Formula; Symmetry; Case; Theory; Remark; Result; experiment
hcp Ru; P63/mmc; -1.6% biaxial strain in the (10-10) plane; EAM (force field); -; mean atomic volume 13.4 Å³ per atom; unstrained Ru (P63/mmc): volume = 13.57 Å³/atom (diffraction)
tetragonal ordered InAs0.5P0.5; P-4m2, #115; -2.4% biaxial strain parallel to (001); PET-OMAD-S (machine-learned potential); -; "strain energy 7.946 meV atom⁻¹; average in-plane stress (tensile positive) -1.994 GPa"; -
TaNiH; Amm2; -; PBEsol; -; "density 13.40 g/cm³; mean nearest-neighbour distance 1.828 angstrom; cell length a 4.164 angstrom; b 3.558 angstrom; cell parameter along the c axis 4.027 angstrom; mean bond length between the Ni site and its 3 nearest neighbours 1.769 angstrom"; -
SnSiO4; Cmmm; -; BLYP; -; lowest zone-center optical phonon frequency (negative if imaginary) 119.1 1/cm; -
tetragonal MnFe3; P4/mmm, #123; -; PBE; -; magnetization M 1.84 μ_B/atom; -
PtNiGeSi; Pm; +1.2% biaxial strain in the (001) plane; PBE; -; mean atomic volume 14.8 Å³ per atom; -
Nb2HfCN2; I4/mmm; -; SCAN; -; density of states N(E) averaged over approximately EF ± 0.2 eV 0.410 states/eV per atom; -
WC-type niobium mononitride; -; -; r2SCAN+rVV10; -; mean atomic volume 11.0 Å³ per atom; volume = 10.44 Å³/atom (diffraction)
trigonal ordered Sc0.5Ga0.5N; P3m1, #156; +3% biaxial strain parallel to (11-20); PBEsol; -; ε⊥ (normal to the (11-20) plane) -2.349 %; -
monoclinic PtSTe; Cm, #8; +3% strain along the [010] axis, no transverse cell relaxation; PBEsol; -; "density of states N(E) averaged over approximately EF ± 0.4 eV 0.301 states/eV per atom; strain energy 9.641 meV atom⁻¹; σ (uniaxial, tension positive) 4.648 GPa"; -
Cd4S3Se; Pm; -; PBEsol; -; mean atomic volume 25.6 Å³ per atom; -
fluorite calcium difluoride; -; -1% biaxial strain parallel to (001); PBEsol; -; mean atomic volume 13.1 Å³ per atom; unstrained CaF2 (Fm-3m): volume = 13.50 Å³/atom (100 K, diffraction)
La2Zr2O7; Fd-3m; -0.5% uniaxial strain along [111]; PBEsol; -; calculated minimum vertical band gap 3.852 eV; -
monoclinic ordered Hf0.25Ti0.75O2; C2/m, #12; +1.2% biaxial strain parallel to (001); PBE; -; "largest Ti–ligand distance in the first coordination shell 2.045 angstrom; ε⊥ (normal to the (001) plane) -1.442 %"; -
rhombohedral ordered ZnS0.6Se0.4; R3m, #160; -; PBE; -; mean atomic volume 21.6 Å³ per atom; -
monoclinic Li2VCrO4; C2/m, #12; +1.5% uniaxial deformation along [001]; PBE; -; "largest local magnetic moment (spin contribution) 2.620 μB; strain energy 1.137 meV atom⁻¹; σ (uniaxial, tension positive) 3.133 GPa"; -
monoclinic Tl2SnTe3; C2/m, #12; -; LDA; -; bulk elastic modulus 28 GPa; -
monoclinic CdSnGe2O7; C2, #5; -; r2SCAN+rVV10; -; calculated VBM–CBM gap 2.58 eV; -
InGa2As3; Imm2; -; r2SCAN; doubtful: it includes the strain energy of another functional's geometry; E_form -0.42 eV/atom; -
Hf3TaS6Se2; -; sheet, both in-plane lattice constants changed by +6%; PBEsol; -; E_vac − EF 5.17 eV; -
tetragonal Sr2HfRuO6; P4/mmm, #123; -; r2SCAN+rVV10; -; mean atomic volume 12.9 Å³ per atom; -
19H-carborundum; P3m1, #156; -2.4% biaxial strain parallel to (0001); HSE06@PBE; -; calculated minimum vertical band gap 4.127 eV; unstrained SiC (cubic, F-43m): smallest direct gap = 6.0 eV (300 K)
trigonal ordered Mg0.25Zn0.75O; P3m1, #156; biaxially strained by +1% in the (11-20) plane, cell otherwise fixed; rigid-ion Morse (force field); -; "strain energy 2.112 meV atom⁻¹; average in-plane stress (tensile positive) 2.838 GPa"; -
hexagonal CaY6Ag; P-6m2, #187; -; PET-OMAD-S (machine-learned potential); -; mean atomic volume 29.2 Å³ per atom; -